Calculated properties

crystal; symmetry; functional; result; lab value
TaLiOCl4; C2/m; HSE06 hybrid DFT; calculated lowest direct bandgap 3.87 eV; -
rock-salt LuBi; Fm-3m; r2SCAN meta-GGA; electrical resistivity at 300 K 26 μΩ-cm; resistivity 21.6 μΩ cm (single crystal, 300 K, four-probe)